First-principles data

Crystal, Space group, System, Functional, Result, experimental value
Hf2CoN, "Cmcm, #63", -2.4% uniaxial strain along [010], TM, DOS near EF (about ±0.2 eV) 0.636 states/eV per atom; ΔE vs. the undeformed cell 6.854 meV/atom; uniaxial stress (tension positive) -6.738 GPa, -
YCuOS, P4/nmm, on the lattice of YCuOSe, LDA, theoretical energy gap 1.33 eV, -
wurtzite cadmium sulphide, "P63mc, #186", at 1.5 GPa, Stillinger-Weber (force field), volume per atom 24.2 Å3/atom, CdS (P63mc) at ambient pressure: volume 25.12 Å³/atom (diffraction)
Li2PbGeS4, "I-42m, #121", -, HSE06, theoretical energy gap 3.09 eV, band gap 2.41 eV